crystal	space group	case	functional	volume [Å³/atom]	expt.
CoNiSi₄	#123	(001) in-plane biaxial strain of -1.5%	SevenNet-0 (machine-learned potential)	13.0	-
CdTiO₃	#167	-	PBEsol	11.0	CdTiO3 (Pna21): volume = 11.03 Å³/atom (diffraction)
Ti₂MoAlC₂	#186	at p = 5 GPa	RPBE	12.3	-
ZrO₂	#137	ε_[100] = -0.8%, uniaxial	PBEsol	11.1	unstrained ZrO2 (P42/nmc): volume = 11.13 Å³/atom (diffraction)
Sr₂WO₅	#62	-	PBEsol	13.5	-
ordered Hf₀.₂Zr₀.₈O₂	#166	-	SevenNet-l3i5 (machine-learned potential)	11.3	-
BaAlSiH	#156	-	r²SCAN+rVV10	21.1	-
Mn₃Co₆Ga₂Ge	#164	ε_[112̄0] = -1.5%, uniaxial	MACE-MPA-0 (machine-learned potential)	11.7	-
CuAu-ordered GaInSb2	P-4m2	-	PBEsol	31.5	-
PtCu	P4mm	-4.5% uniaxial strain along [100]	PET-OMAD-S (machine-learned potential)	13.0	-
B1 LiBr	-	-	r²SCAN+SOC	20.6	volume = 20.81 Å³/atom (diffraction)
Ga₅AlN₃Sb₃	#146	-	PBEsol	18.6	-